When Ge$_3$SiO$_8$ (P2) (+1% biaxial strain in the (001) plane) is calculated with GLLB-SC, the hole mass (harmonic mean over directions) is 1.270 m_e.

We ran PBE+U on KFeHf$_2$F$_{11}$ (Cm) and found that its largest spin moment on one atom is 3.800 μB.

When MoRu$_3$ (P$\bar{6}$m2) is calculated with r²SCAN, the computed band gap is 0.0 eV.

We ran LDA on KPbIClBr (Pmmm) and found that its lowest optical phonon at the zone centre (negative if imaginary) is -73.26 cm⁻¹.

We ran GGA-PBEsol on In$_2$Ga$_3$TiSb$_6$ (Pmm2) and found that its energy of formation is 0.0 eV per atom.

We ran GGA-PBEsol on geikielite (MgTiO$_3$) (R$\bar{3}$) and found that its volume is 10 Å³ per atom. As measured, it has a volume of 10.25 Å³/atom (diffraction).

We ran GFN1-xTB (tight binding) on 4H-SiC (P6$_3$mc) (-1% uniaxial strain along [11-20]) and found that its lowest optical phonon at the zone centre (negative if imaginary) is 168.8 cm⁻¹.

We ran GGA-PBEsol on EuYbMg$_4$Bi$_4$ (C2/m) and found that its mean distance from the Eu site to its 6 nearest neighbours is 3.292 Å.

When Ga$_5$Al$_3$N$_8$ (P3m1) is calculated with GGA-PBE, the lattice constant a is 6.366 Å, the lattice constant c is 5.168 Å, the density is 4.958 g/cm³ and the mean distance to the nearest neighbour is 1.928 Å.

When LuTaO$_4$ (P2$_1$/c) is calculated with GGA-PBE (remark: doubtful), the hole mass (harmonic mean over directions) is 2.857 m_e.

We ran rev-vdW-DF2 on Pt$_3$S$_4$Se$_2$ (P$\bar{3}$m1) (+1.5% biaxial strain in the (0001) plane) (remark: doubtful: it includes the strain energy of another functional's geometry) and found that its energy relative to the unstrained cell is 12.61 meV/atom.

When GaVS4 (Cmmm) (at 6 GPa) is calculated with MACE-MPA-0 (machine-learned potential), the volume is 17 Å³ per atom.

When a two-dimensional crystal of SnGeBi$_4$Te$_8$ (+2% uniaxial strain along a shortest lattice vector) is calculated with GGA-PBE, the electron affinity is 3.7 eV.

We ran vdW-DF-C09 on CdSnO$_2$ (P4mm) (remark: doubtful: it relaxed to a cell whose proportions differ from the given one's by over 8%) and found that its volume is 17 Å³ per atom.

We ran GGA-PBEsol on HfSnO$_4$ (P2/c) and found that its hole mass (harmonic mean over directions) is 2.078 m_e.

We ran PET-OMat-S (machine-learned potential) on Si$_5$C$_3$ (Cm) (-2.4% biaxial strain in the (001) plane) and found that its volume is 12 Å³ per atom.